Simulation summary

formula	space group	case	functional	remark	result	measured
tetragonal NbRuCoAl	No. 99	-1% axial strain in the [001] direction	SevenNet-0 (machine-learned potential)	doubtful: it relaxed to a cell whose proportions differ from the given one's by over 8%; without LO-TO splitting	highest-frequency Γ mode without LO–TO splitting 317 1/cm	-
LiNiVO4	Cmcm	+3.6% shear strain between [010] and [100]	PBE+U	-	maximum atom-resolved spin moment 1.754 μB	-
rhombohedral nickel oxide	No. 166	+1% equibiaxial strain in (11-20)	PET-OMat-S (machine-learned potential)	-	cell volume per atom 9.5 A^3/atom	unstrained NiO (Fm-3m): volume 9.08 Å³/atom (diffraction)
hexagonal LiPd	No. 187	+1.5% equibiaxial strain in (10-10)	GGA-PBEsol	-	lowest zone-center optical phonon frequency (negative if imaginary) 172.5 1/cm	-
trigonal VCrMo4N6	No. 156	-	PET-OMat-S (machine-learned potential)	-	lowest zone-center optical phonon frequency (negative if imaginary) 97.73 1/cm	-
cubic Tl3NbSe4	No. 217	-	PW91	-	calculated direct band gap 2.091 eV	-
monoclinic GaAlAsP	No. 8	+3% [100] uniaxial strain, lateral dimensions fixed	GFN1-xTB (tight binding)	-	E(ε) − E(0) 6.732 meV atom⁻¹; uniaxial stress (+ tensile, − compressive) 3.125 GPa	-
Ti2VWSi8	C222	-	GGA-PBE	-	density of electronic states g(E) within roughly 0.4 eV on either side of the Fermi level 0.368 states/eV per atom	-
orthorhombic MnFePdNi5	No. 38	-	AM05	doubtful: it includes the strain energy of another functional's geometry	enthalpy of formation -0.04 eV atom⁻¹	-
orthorhombic ordered Mg0.6Cd0.4O	No. 71	-	GGA-PBEsol	-	calculated bandgap 1.38 eV	-
hexagonal tantalum nitride	No. 194	-	PET-OMat-S (machine-learned potential)	-	stiffness matrix element C44 210.4 GPa	-
monoclinic In3BP4	No. 6	-	GGA-PBE	-	cell volume per atom 22.2 A^3/atom	-
rhombohedral HgAsSe2	No. 166	-	PET-OMat-S (machine-learned potential)	-	lowest zone-center optical phonon frequency (negative if imaginary) 52.09 1/cm	-
tetragonal lead metastannate	No. 99	-	B3LYP	-	calculated bandgap 2.71 eV	PbSnO3 (Fd-3m): band gap 2.8 eV (powder, UV-vis diffuse reflectance)
cubic CaLaFeTiO6	No. 216	-	r²SCAN	-	magnetic moment 0.50 μB per atom	-
trigonal ordered In0.5Ga0.5N	No. 156	+1% equibiaxial strain in (10-10)	PET-OMat-S (machine-learned potential)	-	E(ε) − E(0) 2.402 meV atom⁻¹; mean in-plane stress (negative in compression) 2.743 GPa	-
monoclinic Hf2ZrSiO8	No. 8	-	GGA-PBE	doubtful	directionally averaged hole effective mass (harmonic mean) 3.443 mₑ	-
monoclinic Ag6STeI2	No. 5	-2.25% [001] uniaxial strain, lateral dimensions fixed	PET-OMAD-S (machine-learned potential)	-	E(ε) − E(0) 2.572 meV atom⁻¹; uniaxial stress (+ tensile, − compressive) -1.507 GPa	-
orthorhombic ZrVSi4	No. 22	-	GGA-PBEsol	-	ρ 4.881 g/cm³; average nearest-neighbor distance 2.553 Å; unit cell dimension a 4.828 Å; b-axis length 8.301 Å; unit-cell parameter c 8.642 Å; average distance from the V site to its 10 nearest neighbors 2.701 Å	-
trigonal VSnS3Se	No. 156	-	PW91	-	magnetic moment 0.18 μB per atom	-
trigonal Ti2Co2NiSi4	No. 156	+1.5% equibiaxial strain in (11-20)	GGA-PBEsol	-	unit cell dimension a 3.772 Å; unit-cell parameter c 10.29 Å; ρ 5.115 g/cm³; average nearest-neighbor distance 2.337 Å; minimum distance from Ni to its nearest neighbors 2.329 Å; longest center-to-vertex distance in the Ni coordination polyhedron 2.533 Å	-
monoclinic ordered Ga0.75Al0.25As	No. 6	-	GGA-PBEsol	-	cell volume per atom 23.0 A^3/atom	-
B1 calcium oxide	-	-	revPBE+D3(BJ)	-	conduction-band effective mass 0.57 mₑ	CaO (phase not stated): electron mass 0.5 m_e (700 K, Hall mobility)
tetragonal Fe9Ga2Ge	No. 139	-	PET-OMat-S (machine-learned potential)	-	lowest zone-center optical phonon frequency (negative if imaginary) 92.49 1/cm	-
monoclinic ordered Zr0.5Ti0.5Se2	No. 10	-0.75% equibiaxial strain in (100)	PBE+D3(BJ)	-	calculated bandgap 0.00 eV	-
tetragonal MnFePt6	No. 123	-0.8% equibiaxial strain in (100)	GGA-PBEsol	-	magnetic moment 1.09 μB per atom	-
beta-tin nitride	-	-	GGA-PBEsol	-	stiffness matrix element C44 33.74 GPa	-
orthorhombic MoRuNi2	No. 47	-	DFT-LDA	-	density of electronic states g(E) within roughly 0.4 eV on either side of the Fermi level 1.204 states/eV per atom	-
cubic AgAl5Se8	No. 216	-	HSE06@PBE	-	calculated direct band gap 1.280 eV	-
cubic perovskite GeTiO3	-	-	r²SCAN	-	νH 0.300; polycrystalline longitudinal sound velocity 8.094 km/s; transverse elastic wave velocity in the polycrystal 4.324 km/s; Debye temperature from elastic constants 638.1 K	-
rhombohedral BiGaO3	No. 161	-	GGA-PBEsol	-	conduction-band effective mass 0.61 mₑ	-
trigonal Cd2ZnS2Se	No. 156	+1.2% axial strain in the [11-20] direction	GGA-PBE	without LO-TO splitting	highest-frequency Γ mode without LO–TO splitting 302 1/cm	-